Computed values

Formula & Space group & System & Functional & Remark & Result & lab value \\
\hline
LaPtSi2 & R-3m & - & r²SCAN & - & phonon-limited basal-plane resistivity at 300 K 22.34 μΩ cm; c-axis resistivity due to electron-phonon scattering at 300 K 26.14 μΩ cm; electron-phonon interaction constant lambda 0.362; electronic mean free path at T = 300 K 8.629 nm & - \\
Al$_{2}$BiLaO$_{6}$ & R3 & (0001) plane strained biaxially by +3% & LDA & - & average volume per atom 11.1 Å³ per atom & - \\
CdNaKO$_{2}$ & C2/m & - & HSE & - & theoretical smallest valence-to-conduction band gap at the same k-point 2.473 eV & - \\
La3YSb4 & Cmmm & - & HSE & - & Θ$_{D}$ (elastic) 242.9 K & - \\
KAlTe2 & C2 & - & WC & doubtful: it includes the strain energy of another functional's geometry & ΔH$_{f}$ -0.71 eV per atom & - \\
PS$_{2}$ & C2 & - & rVV10 & - & frequency of the lowest Γ-point optical mode (negative values denote imaginary frequencies) 35.67 cm⁻¹ & - \\
CuRhMg$_{4}$ & I422 & shear strain of +6.75% between the [110] and [001] directions & HSE & - & theoretical energy band gap 0.00 eV & - \\
KLa2NbO6 & C2/m & - & PBE0 & - & theoretical smallest valence-to-conduction band gap at the same k-point 6.052 eV & - \\
Ba$_{3}$P$_{2}$ & P$\bar{3}$m1 & - & r²SCAN & - & average volume per atom 35.8 Å³ per atom & - \\
wurtzite AlP & P63mc & -1% biaxial strain in the (0001) plane & HSE & - & theoretical smallest valence-to-conduction band gap at the same k-point 3.482 eV & unstrained AlP (zincblende, F-43m): smallest direct gap = 3.63 eV (4 K, optical) \\
Ni$_{2}$PdIrGe$_{2}$ & P4mm & - & GGA-PBEsol & without LO-TO splitting & ω$_{max}$(Γ) 296 cm⁻¹ & - \\
ZrGe3Si2N8 & R-3m & - & GGA-PBEsol & - & electron effective mass m* 0.34 m0 & - \\
Cd4SnGeO8 & C2/m & - & HSE & - & theoretical energy band gap 1.83 eV & - \\
Co$_{4}$Fe$_{3}$Ge & P4/mmm & 4 GPa & LDA (VWN) & - & net magnetic moment μ 1.76 Bohr magnetons per atom & - \\
In$_{4}$Au$_{2}$Ni & R$\bar{3}$m & - & GGA-PBEsol & - & ΔH$_{f}$ -0.18 eV per atom & - \\
NiFe2ZnN & P4/mmm & - & GGA-PBEsol & - & ΔH$_{f}$ -0.21 eV per atom & - \\
ordered Cs$_{0.5}$Rb$_{0.5}$O & Imm2 & - & GGA-PBEsol & - & hole effective mass (harmonic mean over directions) 1.793 m0; G$_{H}$ 6.25 GPa; Young's modulus (Voigt–Reuss–Hill average) 17.40 GPa; Poisson's ratio from the Hill-averaged bulk and shear moduli 0.391; longitudinal sound velocity v$_{l}$ (polycrystalline) 2.817 km/s & - \\
SnPbTi$_{2}$Zr$_{2}$ & I4mm & - & GGA-PBEsol & - & bulk modulus 115 GPa & - \\
CdSiO3 & Ibam & - & MACE-MPA-0 (machine-learned potential) & - & average volume per atom 14.5 Å³ per atom & CdSiO3 (P21/c): volume = 12.62 Å³/atom (293 K, diffraction) \\
In3GaAs4 & R3m & - & HISS & - & theoretical smallest valence-to-conduction band gap at the same k-point 0.588 eV & In0.75Ga0.25As (alloy, F-43m): band gap = 0.57 eV (12 K, band-to-band photoluminescence peak) \\
PdRb$_{2}$O$_{2}$ & Immm & - & GGA-PBEsol & - & hole effective mass (harmonic mean over directions) 1.621 m0; G$_{H}$ 25.69 GPa; Young's modulus (Voigt–Reuss–Hill average) 67.31 GPa; Poisson's ratio from the Hill-averaged bulk and shear moduli 0.310; longitudinal sound velocity v$_{l}$ (polycrystalline) 3.990 km/s & - \\
zinc-blende GaAs & F$\bar{4}$3m & shear strain of +2.25% between the [110] and [001] directions & r²SCAN & - & strain-induced change in total energy 2.159 meV per atom; shear stress 1.353 GPa & - \\
SnAgSb & F$\bar{4}$3m & uniaxial [001] strain of +2.25% & vdW-DF2 & - & average volume per atom 30.7 Å³ per atom & - \\
In$_{5}$PAs$_{2}$Sb$_{2}$ & C2/m & - & PET-MAD-S 1.6 (machine-learned potential) & - & average volume per atom 24.6 Å³ per atom & - \\